Computed values

In the lab, K2SO4 (Pnma) shows a volume of 15.52 Å³/atom (296 K, diffraction). Calculations on K$_2$SO$_4$ (sulfate of potash) (P-3m1, no. 164) with PBE yield an average volume per atom of 17.1 Å³/atom.
With r²SCAN, we obtain for BeAlON (P-3m1) an average volume per atom of 7.7 Å³/atom.